We ran PBE on MgSb₂O₆ (P-31m, #162) and found that its magnetic moment per atom is 0.00 μ_B/atom. We ran r2SCAN on RbNbOCl₄ (P4, #75) and found that its G-modulus is 12 GPa and its E-modulus is 29 GPa. We ran r2SCAN on ZnAl₂O₄ spinel and found that its volume is 9.4 Å³ per atom. In experiments on it, the volume is 9.44 Å³/atom (diffraction). When HClO (I-4, #82) is calculated with r2SCAN+D4, the ΔE_f is -0.41 eV atom⁻¹. When CaCuN (P4₂/mmc, #131) is calculated with r2SCAN, the volume is 15.1 Å³ per atom. We ran r2SCAN on Mg₂Zr₅Pt (I4/mcm, #140) (remark: the magnetic order is undecided) and found that its magnetic moment per atom is 0.00 μ_B/atom. We ran r2SCAN+U on Mn2FeCl6 (C2/m) and found that its volume is 23.8 Å³ per atom. We ran r2SCAN on Rb₂Mn₃Te₄ (Ibam, #72) and found that its theoretical min. direct gap is 2.05 eV. When Cr₃BO₆ (Pnma, #62) is calculated with PBEsol+DMFT at 600 K, the magnetic-ion share of the DOS at whichever edge of that gap has the smaller share is 74 %. When ZnBePN₃ (Cc, #9) is calculated with HSE06, the theoretical bandgap energy is 5.67 eV. We ran r2SCAN on NdAc (P4/mmm, #123) (remark: 4f moments left out) and found that its magnetic moment per atom is 0.00 μ_B/atom. We ran r2SCAN on BaSrMn₃As₄ (Amm2, #38) and found that its volume is 23.5 Å³ per atom.